DFT-PBEsol gives W3Mo2Ru3 in Pm (at 10 GPa) an average volume per atom of 14.4 Å3/atom.

DFT-PBEsol gives MnPd4 in P-1 an average volume per atom of 14.4 Å3/atom.

HSEsol gives Co6Mg3Al2Si in Immm (pressure: 3 GPa) an average volume per atom of 11.2 Å3/atom.

r²SCAN+rVV10 predicts that HfTaSe4 in C2/m has an average volume per atom of 23.6 Å3/atom.

DFT-r2SCAN predicts that scandium monoantimonide in P6_3/mmc (starting from the wurtzite structure) has an average volume per atom of 31.4 Å3/atom. When ScSb (Fm-3m) is measured, the volume is 25.14 Å³/atom (diffraction).

HISS gives Lu2SnSe in R-3m an average volume per atom of 26.0 Å3/atom.

DFT-PBEsol gives Ta4InGa in C2/m ((001) in-plane biaxial strain of -1%) an average volume per atom of 17.5 Å3/atom.

CHGNet 0.3.0 (machine-learned potential) predicts that YZnGa in Imm2 (ε_[001] = -1%, uniaxial) has an average volume per atom of 20.2 Å3/atom.